tetragonal WSi₂ (I4/mmm), -1.5% uniaxial strain along [100] / PBE / lowest optical phonon at the zone centre (negative if imaginary): 258.1 cm⁻¹
MoReSe₄ (P6̄m2) / PBE+D3(BJ) / lowest optical phonon at the zone centre (negative if imaginary): 30.58 cm⁻¹
YKS₂ (R3̄m), +3% biaxial strain in the (0001) plane / r²SCAN / lowest optical phonon at the zone centre (negative if imaginary): 103.1 cm⁻¹ / mean electronic relative permittivity: 4.366 / long-wavelength refractive index (mean over directions): 2.089 / birefringence (extraordinary less ordinary index): -0.262
AlGaN2 (P3m1) / r²SCAN / lowest optical phonon at the zone centre (negative if imaginary): 191.3 cm⁻¹ / mean electronic relative permittivity: 4.756 / long-wavelength refractive index (mean over directions): 2.181 / birefringence (extraordinary less ordinary index): 0.032 [experiment: Al0.5Ga0.5N (alloy, P63mc): electronic permittivity = 4.4 (film, in the basal plane, infrared ellipsometry)]
Al₂S₃ (R3̄c), +1% biaxial strain in the (0001) plane / SevenNet-l3i5 (machine-learned potential) / lowest optical phonon at the zone centre (negative if imaginary): 161.6 cm⁻¹
GaInSe₂ (I222) / SevenNet-l3i5 (machine-learned potential) / lowest optical phonon at the zone centre (negative if imaginary): -60.07 cm⁻¹
B2 AlRu, -1.6% uniaxial strain along [001] / PET-MAD-S 1.6 (machine-learned potential) / lowest optical phonon at the zone centre (negative if imaginary): 321.7 cm⁻¹
rhombohedral graphite (C) (R3̄m), -2% biaxial strain in the (0001) plane / r²SCAN+rVV10 / lowest optical phonon at the zone centre (negative if imaginary): 872.9 cm⁻¹
AlInN2 (R-3m), on the lattice of ScInN2 / PBEsol / lowest optical phonon at the zone centre (negative if imaginary): 128.8 cm⁻¹
NbZrTaO6 (P3m1) / MACE-MPA-0 (machine-learned potential) / lowest optical phonon at the zone centre (negative if imaginary): 64.08 cm⁻¹
PtSe2, sheet, -2% biaxial strain in its plane / SevenNet-0 (machine-learned potential) / lowest optical phonon at the zone centre (negative if imaginary): 109.3 cm⁻¹
InGaPSb (Pmm2) / WC / lowest optical phonon at the zone centre (negative if imaginary): 51.29 cm⁻¹
HfZrTi2N4 (Pmmm) / PBEsol / lowest optical phonon at the zone centre (negative if imaginary): 129.0 cm⁻¹
alpha-GeTe, -2% biaxial strain in the (0001) plane / PET-OMat-S (machine-learned potential) / lowest optical phonon at the zone centre (negative if imaginary): 113.5 cm⁻¹
W₂SeTe₃ (P3m1), +3.6% biaxial strain in the (0001) plane / optB88-vdW / lowest optical phonon at the zone centre (negative if imaginary): 18.27 cm⁻¹
Al₃SbAs₂ (P3m1), -3% biaxial strain in the (0001) plane / PBE / lowest optical phonon at the zone centre (negative if imaginary): 50.87 cm⁻¹